Simulation summary

HSE06 with spin-orbit coupling predicts that monoclinic CuNbO<sub>3</sub> in C2/m has a HSE06+SOC band gap of 2.27 eV, a HSE06 spin splitting at the valence band maximum of 0.000 meV, a Rashba parameter at the valence band maximum (HSE06) of 0.00 eV Å, a HSE06 spin-splitting energy ΔE at the CBM of 0.000 meV, a HSE06 conduction-band-edge Rashba constant of 0.00 eV Å and a valley splitting Δ<sub>v</sub> of the valence band edge at the HSE06 level of 0.000 meV. As measured, it has a band gap of 2.0 eV (approximate value).

HSE06 with spin-orbit coupling predicts that TlSrBr3 in Pnma has a HSE06+SOC band gap of 4.30 eV, a HSE06 spin splitting at the valence band maximum of 0.000 meV, a Rashba parameter at the valence band maximum (HSE06) of 0.00 eV Å, a HSE06 spin-splitting energy ΔE at the CBM of 0.000 meV, a HSE06 conduction-band-edge Rashba constant of 0.00 eV Å and a valley splitting Δ<sub>v</sub> of the valence band edge at the HSE06 level of 0.000 meV.

HSE06 with spin-orbit coupling gives monoclinic Zr<sub>3</sub>Te<sub>2</sub>S<sub>2</sub>Br<sub>4</sub> in P2/m a HSE06+SOC band gap of 0.38 eV, a HSE06 spin splitting at the valence band maximum of 0.000 meV, a Rashba parameter at the valence band maximum (HSE06) of 0.00 eV Å, a HSE06 spin-splitting energy ΔE at the CBM of 0.000 meV, a HSE06 conduction-band-edge Rashba constant of 0.00 eV Å and a valley splitting Δ<sub>v</sub> of the valence band edge at the HSE06 level of 0.000 meV.

HSE06 with spin-orbit coupling gives vacancy-ordered double perovskite cesium hexabromopalladate(IV) a HSE06+SOC band gap of 1.64 eV, a HSE06 spin splitting at the valence band maximum of 0.000 meV, a Rashba parameter at the valence band maximum (HSE06) of 0.00 eV Å, a HSE06 spin-splitting energy ΔE at the CBM of 0.000 meV, a HSE06 conduction-band-edge Rashba constant of 0.00 eV Å and a valley splitting Δ<sub>v</sub> of the valence band edge at the HSE06 level of 0.000 meV. As measured, it has a band gap of 1.6 eV (indirect).

HSE06 with spin-orbit coupling predicts that orthorhombic SrCaPb in Pnma has a HSE06+SOC band gap of 0.44 eV, a HSE06 spin splitting at the valence band maximum of 0.000 meV, a Rashba parameter at the valence band maximum (HSE06) of 0.00 eV Å, a HSE06 spin-splitting energy ΔE at the CBM of 0.000 meV, a HSE06 conduction-band-edge Rashba constant of 0.00 eV Å and a valley splitting Δ<sub>v</sub> of the valence band edge at the HSE06 level of 0.000 meV.

HSE06 with spin-orbit coupling predicts that cubic silver arsenate in P-43n has a HSE06+SOC band gap of 1.30 eV, a HSE06 spin splitting at the valence band maximum of 0.000 meV, a Rashba parameter at the valence band maximum (HSE06) of 0.00 eV Å, a HSE06 spin-splitting energy ΔE at the CBM of 0.000 meV, a HSE06 conduction-band-edge Rashba constant of 0.00 eV Å and a valley splitting Δ<sub>v</sub> of the valence band edge at the HSE06 level of 0.000 meV. Experimentally, it has an optical gap of 1.55 eV (from a Tauc plot for direct transitions, at an unstated temperature, by diffuse reflectance, on a powder).

HSE06 with spin-orbit coupling predicts that cubic KSr<sub>2</sub>Tl in Fm-3m has a HSE06+SOC band gap of 0.00 eV.